## TaSn2S3Se3 (P3m1), at 1.5 GPa
PBE+D3(BJ) results
cell volume per atom: 21.7 A^3/atom

## lautite (CuAsS) (Pnma), +1.5% biaxial strain in the (001) plane
PBEsol results
cell volume per atom: 19.1 A^3/atom
observed: unstrained CuAsS (Pnma): volume = 19.37 Å³/atom (diffraction)

## W4SSe7 (P3m1), +2% biaxial strain in the (0001) plane
GFN1-xTB (tight binding) results
cell volume per atom: 19.2 A^3/atom

## tetragonal PbCdGeS4 (I-4, #82), -1.2% (001) biaxial strain
PBEsol results
cell volume per atom: 27.2 A^3/atom

## trigonal BAl2P3 (P3m1, #156)
PBEsol results
cell volume per atom: 17.5 A^3/atom

## Pt3Ni3Ge2Si (Pm), -1.5% biaxial strain in the (001) plane
PBEsol results
cell volume per atom: 13.1 A^3/atom

## TaPO5 (C2/c), -2.4% biaxial strain in the (100) plane
PBEsol results
cell volume per atom: 12.4 A^3/atom
observed: unstrained TaPO5 (P21/c): volume = 14.08 Å³/atom (diffraction)

## rhombohedral PbZnTe2 (R3m, #160)
PET-OMat-S (machine-learned potential) results
cell volume per atom: 37.8 A^3/atom

## LiAuBr2 (R-3m)
r2SCAN results
cell volume per atom: 22.7 A^3/atom

## tetragonal BaCu2As2 (I4/mmm, #139)
SevenNet-l3i5 (machine-learned potential) results
cell volume per atom: 21.0 A^3/atom

## Cd3BeS2Se2 (Cmm2)
r2SCAN results
cell volume per atom: 23.7 A^3/atom

## monoclinic Bi2Se3 (C2/c, #15)
PBE+D3(BJ) results
cell volume per atom: 27.7 A^3/atom
observed: Bi2Se3 (R-3m): volume = 28.38 Å³/atom (diffraction)

## monoclinic NbTe2 (C2/m)
PBE+D3(BJ) results
cell volume per atom: 25.0 A^3/atom
observed: volume = 26.20 Å³/atom (diffraction)

## anatase HfO2
PBEsol results
cell volume per atom: 13.9 A^3/atom
observed: HfO2 (P21/c): volume = 11.53 Å³/atom (diffraction)

## monoclinic Bi2TaNbO8 (Pm, #6), under uniaxial strain of +3% in the [100] direction
PET-OMAD-S (machine-learned potential) results
cell volume per atom: 14.2 A^3/atom

## monoclinic WSSe (Cm, #8), under uniaxial strain of +3% in the [010] direction
vdW-DF-cx results
cell volume per atom: 19.5 A^3/atom

## tetragonal Ba2ZrSnO6 (P4/mmm, #123)
MACE-MPA-0 (machine-learned potential) results
cell volume per atom: 15.0 A^3/atom

## hexagonal Si3N4 (P63/m, #176), 15 GPa, relaxed from the P63 structure
GFN1-xTB (tight binding) results
cell volume per atom: 10.6 A^3/atom
observed: Si3N4 (P63/m) at ambient pressure: volume = 10.42 Å³/atom (diffraction)

## orthorhombic AuBiBr4 (Cmmm, #65)
PET-MAD-S 1.6+D3(BJ) (machine-learned potential) results
cell volume per atom: 33.1 A^3/atom

## pyrite-type PtBi2
SevenNet-l3i5 (machine-learned potential) results
cell volume per atom: 26.5 A^3/atom
observed: volume = 25.09 Å³/atom (diffraction)

## hexagonal ordered GaSe0.5S0.5 (P63mc, #186), under uniaxial strain of -1% in the [1-100] direction
SevenNet-l3i5+D3(BJ) (machine-learned potential) results
cell volume per atom: 23.0 A^3/atom

## rhombohedral Sn3Si4Ge7 (R3m, #160), +1.5% (0001) biaxial strain
GFN1-xTB (tight binding) results
cell volume per atom: 25.5 A^3/atom

## tetragonal SrFe2HfO6 (P4/mmm, #123)
MACE-MPA-0 (machine-learned potential) results
cell volume per atom: 11.5 A^3/atom

## monoclinic BaSn3O4 (Cm, #8)
r2SCAN+rVV10 results
cell volume per atom: 18.1 A^3/atom